DFT results

formula	space group	system	functional	result	measured
O8 Si3 Zr1	P-4m2	(001)-plane biaxial strain: -1.5%	GGA-PBEsol	volume 19.8 Å³/atom	-
MoRu$_{2}$Ir$_{2}$Al$_{4}$ intermetallic	P3m1	-	PET-OMat-S (machine-learned potential)	bulk modulus 158 GPa	-
Ga2Al2GeO8	C2/m	-	GGA-PBEsol	formation energy -2.35 eV/atom	-
rock-salt lithium chloride	-	at 6 GPa	GGA-PBE	hole mass (harmonic mean over directions) 1.186 m_e	-
TaNbN2	P-6	-	PET-MAD-S 1.6 (machine-learned potential)	shear modulus (Hill average) 214.6 GPa; Young's modulus (Hill average) 512.1 GPa; highest zone-centre vibration of the computed cell 785.9 cm⁻¹; energy relative to the P-62m order -0.495 meV/atom; Poisson's ratio (Hill average) 0.193; longitudinal speed of sound in a polycrystal 6.984 km/s	-
cubic perovskite caesium calcium fluoride	Pm-3m	sheared by +3.38% between the [110] and [001] axes	SevenNet-0 (machine-learned potential)	energy relative to the unstrained cell 1.588 meV/atom; shear stress 0.783 GPa	-
MgZn7S6Se2	P3m1	+3% biaxial strain in the (0001) plane	r²SCAN	theoretical smallest direct gap 2.124 eV	-
hafnium titanium vanadium nitride Hf$_{2}$TiVN$_{4}$	P4mm	ε_[100] = -1.2%, uniaxial	r²SCAN	lattice constant c 8.795 Å; density 10.15 g/cm³; mean distance to the nearest neighbour 2.077 Å; shortest distance from Ti to its first shell of neighbours 1.983 Å; longest distance from Ti to its first shell of neighbours 2.359 Å; mean transverse strain 0.315 %	-
Pd2GeSi	P4mm	+1.5% shear strain between [110] and [001]	SevenNet-0 (machine-learned potential)	energy relative to the unstrained cell -0.489 meV/atom; shear stress -0.559 GPa	-
In2TeS	Fmmm	at 1 GPa	GGA-PBEsol	volume 26.9 Å³/atom	-
YSc4InN6	C2	-	GGA-PBEsol	mean electron effective mass 0.33 m_e	-
β-cristobalite silicon(IV) oxide	I-42d	+1.5% equibiaxial strain in (001), other strain components zero	HSE06@PBE	theoretical smallest direct gap 7.432 eV	unstrained SiO2 (P42/mnm): optical gap = 8.75 eV (single crystal, 290 K, optical absorption threshold)
Mo4S3Te5	P3m1	-	rVV10	bulk modulus 47 GPa	-
LuFe2O4	C2/m	-1% biaxial strain in the (001) plane	GGA-PBE	lattice constant a 5.808 Å; lattice constant b 3.399 Å; lattice constant c 8.835 Å; density 6.875 g/cm³; mean distance to the nearest neighbour 1.993 Å; shortest distance from Fe to its first shell of neighbours 1.936 Å	LuFe2O4 (C2/m): a = 5.956, b = 3.437, c = 8.643 Å (synchrotron X-ray and neutron powder diffraction, on the paper's own axes)
Co6 Ge3 Si3 Zr1	P-6m2	at 3 GPa	r²SCAN	lattice constant a 4.916 Å; lattice constant c 7.577 Å; density 7.822 g/cm³; mean distance to the nearest neighbour 2.369 Å; shortest distance from Zr to its first shell of neighbours 2.603 Å; longest distance from Zr to its first shell of neighbours 3.127 Å	-
Fe1 H1 Se2	P-1	at 6 GPa	DFT-LDA	density of states within about 0.4 eV of the Fermi level 0.462 states/eV per atom	-